Q: What does DFT (r2SCAN) give for Rb$_{2}$NbOCl$_{5}$ (space group No. 7)?
A: The E$_{f}$ is -2.10 eV atom⁻¹.

Task: estimate the r2SCAN+rVV10 result for NaC2O2 (space group P21/c).
Answer: E$_{f}$ -1.09 eV atom⁻¹

Q: What does DFT (r2SCAN) give for CsNbMoN$_{4}$ (space group No. 216)?
A: The E$_{f}$ is -0.72 eV atom⁻¹.

Q: What does DFT (r2SCAN) give for Mg$_{3}$Pd$_{3}$InSb$_{2}$ (space group No. 156)?
A: The E$_{f}$ is -0.61 eV atom⁻¹.

Q: What does DFT (r2SCAN) give for L12 YbAl$_{3}$?
A: The E$_{f}$ is -0.39 eV atom⁻¹.
In the lab, YbAl3 (Pm-3m) shows a formation enthalpy of -130 kJ/mol (give or take 0.021, by direct calorimetry).

Task: estimate the r2SCAN+rVV10 result for Ba$_{3}$GeTeF$_{5}$ (space group No. 164).
Answer: E$_{f}$ -3.30 eV atom⁻¹

Task: estimate the DFT (r2SCAN) result for InAlW$_{2}$O$_{8}$ (space group No. 164).
Answer: E$_{f}$ -2.32 eV atom⁻¹

Q: What does DFT (PBE) give for ZrCuBi (space group No. 216)?
A: The E$_{f}$ is 0.08 eV atom⁻¹.

Q: What does r2SCAN+rVV10 give for HfRuSb (space group F-43m)?
A: The E$_{f}$ is -0.60 eV atom⁻¹.

Task: estimate the DFT (PBE) result for Ir$_{4}$PtBe$_{7}$ (space group No. 123).
Answer: E$_{f}$ -0.60 eV atom⁻¹

Q: What does DFT (r2SCAN) give for ZrVSb (space group No. 139)?
A: The E$_{f}$ is -0.54 eV atom⁻¹.

Task: estimate the DFT (r2SCAN) result for CuZn3RhO5 (space group P3m1).
Answer: E$_{f}$ -1.29 eV atom⁻¹

Q: What does DFT (r2SCAN) give for KAlMo$_{2}$O$_{8}$ (space group No. 148)?
A: The E$_{f}$ is -2.40 eV atom⁻¹.

Task: estimate the DFT (r2SCAN) result for ZnBr2O4 (space group I-42d).
Answer: E$_{f}$ -0.17 eV atom⁻¹

Task: estimate the r2SCAN+rVV10 result for CuNbOCl$_{4}$ (space group No. 5).
Answer: E$_{f}$ -1.52 eV atom⁻¹

Task: estimate the DFT (r2SCAN) result for KCuHfS$_{3}$ (space group No. 63).
Answer: E$_{f}$ -1.48 eV atom⁻¹

Task: estimate the r2SCAN+rVV10 result for Pr$_{4}$Pt$_{16}$B$_{3}$ (space group No. 25).
Answer: E$_{f}$ -0.83 eV atom⁻¹

Task: estimate the DFT (r2SCAN) result for Li$_{2}$BiInS$_{4}$ (space group No. 13).
Answer: E$_{f}$ -0.94 eV atom⁻¹

Task: estimate the DFT (r2SCAN) result for Li$_{2}$AgSb (space group No. 216).
Answer: E$_{f}$ -0.51 eV atom⁻¹

Q: What does DFT (r2SCAN) give for Ca3MgTiN4 (space group P-1)?
A: The E$_{f}$ is -1.31 eV atom⁻¹.

Q: What does DFT (r2SCAN) give for YPt$_{3}$P (space group No. 99)?
A: The E$_{f}$ is -1.10 eV atom⁻¹.

Q: What does DFT (r2SCAN) give for Li$_{2}$ReRuP$_{2}$ (space group No. 115)?
A: The E$_{f}$ is -0.53 eV atom⁻¹.

Q: What does DFT (r2SCAN) give for Yb2InSn2 (space group Cmmm)?
A: The E$_{f}$ is -0.61 eV atom⁻¹.

Task: estimate the DFT (r2SCAN) result for Cs$_{2}$W$_{2}$O$_{7}$ (space group No. 15).
Answer: E$_{f}$ -2.33 eV atom⁻¹

Task: estimate the DFT (PBEsol) result for Sc4Zr4Pt7Cu (space group P-43m).
Answer: E$_{f}$ -0.96 eV atom⁻¹

Task: estimate the DFT (r2SCAN) result for Au2HfIn (space group Fm-3m).
Answer: E$_{f}$ -0.45 eV atom⁻¹

Task: estimate the DFT (r2SCAN) result for AuCrSeS (space group No. 160).
Answer: E$_{f}$ -0.65 eV atom⁻¹

Task: estimate the r2SCAN+rVV10 result for CsPO$_{2}$S (space group No. 14).
Answer: E$_{f}$ -1.93 eV atom⁻¹

Q: What does DFT (r2SCAN) give for BaNi$_{2}$Ge (space group No. 194)?
A: The E$_{f}$ is -0.37 eV atom⁻¹.

Q: What does DFT (r2SCAN) give for Cs2Li3MgAs2 (space group P3m1)?
A: The E$_{f}$ is -0.68 eV atom⁻¹.

Q: What does r2SCAN+rVV10 give for potassium thorium iodide (K2ThI6) (space group P-31m)?
A: The E$_{f}$ is -1.52 eV atom⁻¹.

Task: estimate the DFT (r2SCAN) result for Li$_{2}$CuO$_{2}$ (space group No. 12).
Answer: E$_{f}$ -1.53 eV atom⁻¹
As measured, Li2CuO2 (Immm) has a formation enthalpy of -778.2 kJ/mol, or -1.613 eV/atom (powder, 298 K, oxide melt drop solution calorimetry).